Calculated properties

crystal; symmetry; experiment; functional; volume [Å3/atom]
NaNCO; R3m; volume = 13.93 Å³/atom (diffraction); GGA-PBE; 15